TiTaNi [#69]
functional: r2SCAN
formation energy from the elements: -0.26 eV/atom

Ti6ZnC4 [#63]
functional: r2SCAN
formation energy from the elements: -0.82 eV/atom

C16H11ClN2O4 [#2]
functional: r2SCAN+rVV10
formation energy from the elements: -0.15 eV/atom

CaPb2IrO6 [#14]
functional: r2SCAN
formation energy from the elements: -1.52 eV/atom

K2CaThSe4 [#10]
functional: r2SCAN+rVV10
formation energy from the elements: -1.97 eV/atom

Hf2PTe [#194]
functional: r2SCAN
formation energy from the elements: -1.14 eV/atom

KCN [#9]
functional: r2SCAN
formation energy from the elements: -0.38 eV/atom
expt.: KCN (Fm-3m): formation enthalpy = -26.9 kcal/mol, or -0.389 eV/atom (298 K)

Rb2AgCdBr5 [Cmc21]
functional: r2SCAN+rVV10
formation energy from the elements: -1.33 eV/atom

Mg11Au4In9 [#65]
functional: r2SCAN
formation energy from the elements: -0.30 eV/atom

Rb3YPu2Te6 [#12]
functional: r2SCAN+rVV10
formation energy from the elements: -1.52 eV/atom

Ba8RhPdPt2 [#65]
functional: r2SCAN
formation energy from the elements: -0.52 eV/atom

PdTeS [C2/m]
functional: r2SCAN
formation energy from the elements: -0.30 eV/atom

K3HoY2Se6 [#12]
functional: r2SCAN+rVV10
formation energy from the elements: -2.06 eV/atom

KCu2TcBr8 [#2]
functional: r2SCAN+rVV10
formation energy from the elements: -0.72 eV/atom

KMnAlH6 [#187]
functional: r2SCAN
formation energy from the elements: -0.17 eV/atom

Ti2Fe2Pt2GaAl [P-4m2]
functional: r2SCAN
formation energy from the elements: -0.69 eV/atom

VFeGe [C2/m]
functional: r2SCAN
formation energy from the elements: -0.16 eV/atom

HgMnAl4Se8 [P-4]
functional: r2SCAN+rVV10
formation energy from the elements: -0.90 eV/atom

AgAu5Zn2 [#71]
functional: r2SCAN
formation energy from the elements: -0.11 eV/atom

Zr3Ni4Sb2As2 [#121]
functional: r2SCAN
formation energy from the elements: -0.74 eV/atom

Co2FeSi [#123]
functional: r2SCAN
formation energy from the elements: -0.37 eV/atom
expt.: Co2FeSi (Fm-3m): formation enthalpy = -154 kJ/mol (powder, 298 K, high-temperature direct synthesis calorimetry)

Li4Pt2PbGe [#115]
functional: r2SCAN
formation energy from the elements: -0.59 eV/atom

RbAsF6 [#166]
functional: r2SCAN
formation energy from the elements: -2.64 eV/atom

RbTi2Cl6 [#12]
functional: r2SCAN+U+rVV10
formation energy from the elements: -1.99 eV/atom